Calculated properties

| Crystal | Symmetry | System | Method | Calculated energy band gap [eV] | experiment |
|---|---|---|---|---|---|
| HgSnSeTe | P63mc, #186 | at 1.5 GPa | HSE06 | 0.35 | - |
| MgCdS2 | Amm2 | - | r2SCAN-L | 2.10 | - |
| ZrIr6Al | P4/mmm, #123 | -2% uniaxial strain along [001] | MGGAC | 0.00 | - |
| calcium zirconium trioxide (CaZrO3) | R-3c, #167 | on the lattice of SrZrO3 | HSE12s | 5.60 | - |
| brannerite-type zinc metavanadate | - | - | PBEsol | 2.18 | band gap = 2.09 eV (powder, diffuse reflectance) |
| Sb2TeO6 | Cmce | - | PBEsol+D3 | 0.60 | - |
| AuSbO2 | P63/mmc, #194 | - | optB88-vdW | 0.00 | - |
| 33R-carborundum | - | +1.2% biaxial strain in the (10-10) plane | HSE06 | 2.75 | unstrained SiC (33R, R3m): band gap = 3.0 eV |